| formula | space group | system | functional | remark | result | experiment |
|---|---|---|---|---|---|---|
| (11-20) Si<sub>2</sub>CGe surface | R3m | thickness t = 5.0 Å | PET-OMAD-S (machine-learned potential) | doubtful: the cells may differ in a second way, such as a distortion that only some of them made, so their differences needn't come from the stated change | specific surface energy 0.89 J/m^2 | - |
| In4GaPAs4 | I-4m2 | - | DFT-LDA | doubtful: it includes the strain energy of another functional's geometry | formation enthalpy -0.21 eV atom⁻¹ | - |
| (010) CuAl<sub>2</sub> surface | Cmmm | thickness t = 11.6 Å | DFT (PBEsol) | - | average DOS within approximately ±0.2 eV of the Fermi level 0.369 states/eV per atom | - |
| (100) Pd<sub>2</sub>GeSi surface | P2<sub>1</sub> | thickness t = 14.8 Å | DFT (PBE) | - | average DOS within approximately ±0.2 eV of the Fermi level 0.372 states/eV per atom | - |
| BaZrO<sub>3</sub> | I4/mcm | - | SevenNet-l3i5+D3(BJ) (machine-learned potential) | - | second-order elastic constant C<sub>44</sub> 41.01 GPa; Poisson's ratio from the Hill-averaged bulk and shear moduli 0.301; isotropic aggregate V<sub>P</sub> 6.259 km s⁻¹; isotropic aggregate V<sub>S</sub> 3.341 km s⁻¹; θ<sub>D</sub>^el 449.3 K | BaZrO3 (Pm-3m): Poisson's ratio 0.31, Debye temperature 544 K (from elastic constants, ultrasonic pulse echo) |
| (11-20) KYS<sub>2</sub> surface | R-3m | thickness t = 8.1 Å | AM05 | - | specific surface energy 0.67 J/m^2 | - |
| ScZnAlO<sub>4</sub> | R3m | Mg<sub>Sc</sub> center, 1-in-4 replacement | SevenNet-0 (machine-learned potential) | - | substitution energy E<sub>sub</sub> 3.75 eV | - |
| Co<sub>2</sub>FeAl | Fm-3m | Mn<sub>Fe</sub> center, 1-in-8 replacement | PET-OMat-S (machine-learned potential) | - | substitution energy E<sub>sub</sub> -0.11 eV | - |
| (001) orthorhombic CrB surface | - | thickness t = 8.7 Å | r2SCAN meta-GGA | doubtful: it includes the strain energy of another functional's geometry | specific surface energy 3.72 J/m^2 | - |
| (100) KO<sub>3</sub>Cl surface | Pnma | thickness t = 6.9 Å | r2SCAN meta-GGA | - | calculated min. direct gap 6.188 eV | bulk KO3Cl (P21/m): band gap 8.0 eV (reflection and photoemission yield spectra) |
| YSc<sub>2</sub>In<sub>2</sub>N<sub>5</sub> | C2/m | - | SevenNet-l3i5+D3(BJ) (machine-learned potential) | - | average volume per atom 12.5 Å³ per atom | - |
| AlBNSb | R3m | (11-20) surface, 10.2 Å film | DFT-LDA | - | work function 4.29 eV | - |
| Ge<sub>7</sub>Si<sub>3</sub> | Cm | v<sub>Ge</sub> (q = 0) center (site 6 of 7), 30-atom cell, Si-rich growth conditions | DFT (PBEsol) | doubtful | formation energy E<sub>f</sub> 2.22 eV | - |
| Ag<sub>3</sub>PtAu<sub>2</sub> | C2 | - | DFT (PBEsol) | - | formation enthalpy -0.03 eV atom⁻¹ | - |
| (010) orthorhombic CsPbBr<sub>3</sub> surface | - | thickness t = 6.8 Å | DFT (PBEsol) | - | E<sub>vac</sub> − E<sub>VBM</sub> 5.86 eV | CsPbBr3 (perovskite, Pnma): ionisation energy 5.5 eV (film, ultraviolet photoelectron spectroscopy) |
| 2H-WTe<sub>2</sub> | - | two-dimensional crystal, 3-layer | optB88-vdW | - | cleaving energy 0.38 J/m^2 | - |
| InB<sub>5</sub>N<sub>6</sub> | Cm | - | MACE-MPA-0 (machine-learned potential) | - | compression modulus 180 GPa | - |
| In | - | (110)-oriented slab, about 13 Å thick, with tantalum in place of the outermost indium | r2SCAN meta-GGA | - | work function 4.72 eV | - |
| (100) TaNbO<sub>5</sub> surface | Pmn2<sub>1</sub> | thickness t = 9.5 Å | MACE-MPA-0 (machine-learned potential) | - | specific surface energy 0.70 J/m^2 | - |
| SnCuO2 | P4mm | sheet, 2 layers | DFT-LDA | doubtful | average DOS within approximately ±0.2 eV of the Fermi level 0.404 states/eV per atom | - |
| HfZrTi2O8 | Pmm2 | neutral Zr interstitial, 24-atom cell, from the pure elements | AM05 | doubtful: it includes the strain energy of another functional's geometry | formation energy E<sub>f</sub> 1.21 eV | - |
| Zr<sub>2</sub>SO<sub>3</sub> | Pmn2<sub>1</sub> | - | SevenNet-l3i5 (machine-learned potential) | - | average volume per atom 12.3 Å³ per atom | - |
| CrFeO<sub>3</sub> | R-3 | Cr<sub>i</sub> (q = 0) center, 40 atoms per supercell | DFT (PBEsol) | - | maximum host-atom displacement 1.927 Å | - |
| half-Heusler MnCoSb | F-43m | Cu<sub>Co</sub> center, 1-in-8 replacement | DFT (PBE) | doubtful: the average over energy may be far from the value at the Fermi level itself, and can even change the other way | spin polarisation near the Fermi level 66.50 % | - |
| modified-fluorite RuO<sub>2</sub> | - | v<sub>Ru</sub> (q = 0) center, 24-atom cell, O-rich growth conditions | DFT (PBEsol) | - | formation energy E<sub>f</sub> 0.88 eV | - |
| In<sub>5</sub>GaPAs<sub>5</sub> | P3m1 | As<sub>In</sub> (q = 0) center (site 5 of 5), 36-atom supercell, elemental reference states | PET-OMat-S (machine-learned potential) | - | formation energy E<sub>f</sub> 1.42 eV | - |
| CaCu5-type GdCo<sub>5</sub> | - | - | WC | not the ground state | average DOS within approximately ±0.4 eV of the Fermi level 1.502 states/eV per atom; spin polarisation near the Fermi level -63.48 %; highest spin moment of any atom 6.774 μ_B | - |
| (110) B2 CoAl surface | Pm-3m | thickness t = 10.0 Å | r2SCAN meta-GGA | - | work function 4.93 eV | - |
| IrPtRh<sub>4</sub>Co<sub>6</sub> | P1 | - | DFT (PBEsol) | - | total magnetic moment per atom 1.05 Bohr magnetons per atom | - |
| (001) face-centered cubic Ni surface | - | thickness t = 8.7 Å | DFT (PBE) | - | total magnetic moment per atom 0.64 Bohr magnetons per atom | - |
| (101) beta-Cu<sub>2</sub>HgI<sub>4</sub> surface | I-42m | thickness t = 11.1 Å | DFT (PBE) | - | mean NN distance 2.612 Å; film thickness measured between the outermost atomic centers 10.09 Å; smallest interatomic separation 2.543 Å | - |
| HfSe2 | - | Pt substituting for Hf in a sheet, 1 in 12 | DFT (PBEsol) | - | E<sub>vac</sub> − E<sub>VBM</sub> 5.41 eV | - |